Calculations on CaFe4Au3O12 (Im-3) (pH: 7) with a Pourbaix diagram (r2SCAN, with tabulated energies of ions and oxides) yield a thermodynamic driving force for aqueous decomposition at pH 7 and a potential of 1.6 V of 0.02 eV atom⁻¹, a proportion of atoms other than O and H forming aqueous or gaseous species at 1.6 V and pH 7 of 50 % and a volume of oxygen-bearing solid decomposition products relative to the original volume at 1.6 V and pH 7 of 0.5.